DFT results

formula & space group & system & measured & method & V/N [A^3/atom] \\
\hline
Ti3Ni20B6 & Fm-3m & - & - & r2SCAN & 10 \\
BeIn2S4 & #227 & - & - & PBE & 20 \\
MnP-type CoAs & - & - & volume 13.52 Å³/atom (diffraction) & r2SCAN+rVV10 & 13 \\
Li3Pt2 & #166 & - & - & r2SCAN & 14 \\
NiCrO(AsO4) & #15 & - & - & HSE06 & 11 \\
Mn9Al & #26 & - & - & r2SCAN & 15 \\
Hg & P6/mmm & no spin & Hg (P21/c): volume 45.13 Å³/atom (diffraction) & PBE & 30 \\
LiGa2S2Br & #156 & - & - & r2SCAN & 22 \\